Calculated properties

Ba2Al7Sn (P-4m2); DFT-PBEsol; DOS within ~0.2 eV of EF: 0.275 states/eV per atom
orthorhombic SnGe5Pb2 (Pmm2), -2.25% uniaxial strain along [001]; DFT (LDA); DOS within ~0.2 eV of EF: 0.147 states/eV per atom
orthorhombic Cu2Se3 (Cmcm), +2.4% biaxial strain in the (010) plane; mBEEF; DOS within ~0.2 eV of EF: 0.486 states/eV per atom
CuAl2-type iron digermanide, +1.5% shear strain between [110] and [001]; DFT-r2SCAN; DOS within ~0.2 eV of EF: 0.401 states/eV per atom; spin polarisation in the vicinity of the Fermi level: -8.40 %; highest spin moment of any atom: 1.962 μ_B; vs experimental value: unstrained FeGe2 (I4/mcm): ordered moment 1.2 μB (for Fe)
VSe (P63/mmc), +1.6% uniaxial strain along [1-100]; TM (remark: not the ground state); DOS within ~0.2 eV of EF: 0.453 states/eV per atom; Fermi velocity averaged over the Fermi surface: 2.983 10⁵ m/s; spin polarisation in the vicinity of the Fermi level: 16.37 %; highest spin moment of any atom: 2.430 μ_B
L21 NbCo2Al, at 2 GPa; DFT-HSE06; DOS within ~0.2 eV of EF: 0.153 states/eV per atom; spin polarisation in the vicinity of the Fermi level: 75.92 %; highest spin moment of any atom: 1.342 μ_B; vs experimental value: NbCo2Al (Fm-3m) at ambient pressure: ordered moment 0.67 μB (for Co)
orthorhombic Mg2Pd2Ga (Immm); WC; DOS within ~0.2 eV of EF: 0.362 states/eV per atom
hexagonal TiAgGa (P6_3/mmc); WC; DOS within ~0.2 eV of EF: 0.917 states/eV per atom
monoclinic CoPdNi4 (C2/m); DFT-PBEsol; DOS within ~0.2 eV of EF: 1.367 states/eV per atom; spin polarisation in the vicinity of the Fermi level: -76.69 %; G_VRH: 101.5 GPa; E_VRH: 264.5 GPa; highest spin moment of any atom: 1.827 μ_B; νH: 0.304
AgAuGaBO4 (I-4); DFT-PBEsol; DOS within ~0.2 eV of EF: 0.383 states/eV per atom
monoclinic antimony phosphide (C2/m), at 1 GPa; DFT-PBEsol; DOS within ~0.2 eV of EF: 0.244 states/eV per atom; Fermi velocity averaged over the Fermi surface: 9.200 10⁵ m/s
monoclinic Hf2SnTe6 (C2/m), on the lattice of Hf2VTe6; AM05; DOS within ~0.2 eV of EF: 0.357 states/eV per atom
Zn2SnTe3 (P-3m1); DFT-r2SCAN; DOS within ~0.2 eV of EF: 0.155 states/eV per atom; G_VRH: 27.00 GPa; E_VRH: 69.63 GPa; elastic constant C11: 90.21 GPa; elastic constant C12: 38.51 GPa; elastic constant C13: 36.93 GPa
Al5N4P (I-4m2); DFT-r2SCAN; DOS within ~0.2 eV of EF: 0.045 states/eV per atom
NaHg (Cmcm); rSCAN; DOS within ~0.2 eV of EF: 0.352 states/eV per atom
cubic YWF6 (Fm-3m); SCAN+rVV10; DOS within ~0.2 eV of EF: 1.709 states/eV per atom